Calculated properties

Crystal; Space group; System; Functional; Remark; Calculated band gap Eg [eV]; measured
Na2MnSnS4; I-4; under biaxial strain of +1% in the (001) plane; GGA-PBEsol; doubtful: it relaxed to a cell whose proportions differ from the given one's by over 8%; 1.0; unstrained NaSn0.5Mn0.5S2 (alloy, trigonal, R-3m): band gap 0.7 eV
YAlO3 (yttrium orthoaluminate); P3m1; under biaxial strain of -2% in the (0001) plane; HSE06; -; 4.6; -
ZnIn2SnO6; R3; -; HSE06; -; 3.0; -
Cu2In4SbPTe4; C222; -; r2SCAN0; -; 1.6; -
Sr2YAgSe4; P2/m; at 4 GPa; GW (G0W0 from HSE06); -; 1.9; -
NaLiIn2Te4; I-4; -; PBEsol+D3(BJ); -; 1.5; -
half-Heusler ErPtBi; -; at the lattice parameters of ErPtSb; HSE06; doubtful: the run may have ended in a false, metastable or unconverged electronic or spin state; 0.0; -
1T-TaS2; P-3m1; +3.6% uniaxial strain along [11-20]; r2SCAN+D3(BJ); -; 0.0; -
SrMg2TeO6; R-3; at 7.5 GPa; LDA; -; 3.5; -
Fe2Co; Fd-3m; -; HSE06; -; 0.0; -
Li2MgZnN2; R3m; +1.5% [11-20]/[1-100] shear strain; rMS-RPBEl; -; 1.3; -
Pb5Si3; Pm; -; r2SCAN+SOC; -; 0.0; -
Cs2NaCdF6; Fm-3m; under biaxial strain of +2.4% in the (001) plane; HSE06; -; 0.0; -
Bi4Te3S3; Pmn21; +1.5% [010]/[100] shear strain; HSE06+D3(BJ); -; 1.2; unstrained Bi2Te1.5S1.5 (alloy, R-3m): band gap 0.2 eV (ARPES at 10-80 K)
AuAlSnS4; I-4; -; HISS; -; 2.7; -
HgPbS2; P-4m2; at 1 GPa; HSE06; -; 1.2; -